compound  space group  case  functional  remark  result  lab value
trigonal InGaWO6  P-31c, #163  -  HSE06  doubtful: it includes the strain energy of another functional's geometry  E_form -1.91 eV atom⁻¹  -
cubic CsHg  Pm-3m, #221  -  PBEsol  -  N(E) within ~0.2 eV of EF 1.138 states/eV per atom; mean Fermi speed 4.833 10⁵ m/s; arithmetic mean of the Voigt and Reuss shear moduli 4.39 GPa; modulus of elasticity (Hill average) 11.26 GPa; νH 0.283; polycrystalline P-wave velocity 1.499 km/s  -
monoclinic Rb2KI3Br6  C2/m, #12  -  mBEEF  doubtful: it includes the strain energy of another functional's geometry  E_form -1.16 eV atom⁻¹  -
monoclinic C6H11I3N2O  P21/c, #14  at 2 GPa  B3LYP  -  atomic volume 13.4 Å³/atom  C6H11I3N2O (P21/c) at ambient pressure: volume 13.64 Å³/atom (150 K, diffraction)
tetragonal NbRh2Fe  P4/mmm, #123  -  rVV10  -  μ_orb of the most magnetic element 0.080 Bohr magnetons  -
trigonal FePbTeO6  P-31c, #163  -  r2SCAN  -  E_form -1.33 eV atom⁻¹  -
WMoS3Se  -  sheet, -2% uniaxial strain in its plane, at right angles to a shortest lattice vector  HISS  -  calculated direct band gap 2.326 eV; hole eff. mass (directional harmonic avg.) 0.414 m₀; energy difference ΔE with respect to the unstrained lattice 5.678 meV atom⁻¹; uniaxial stress as force per unit width (positive for tension) -3.180 N/m  -
trigonal Be3Hg3SeTe5  P3m1, #156  -  MS-B86bl  -  E_form -0.25 eV atom⁻¹  -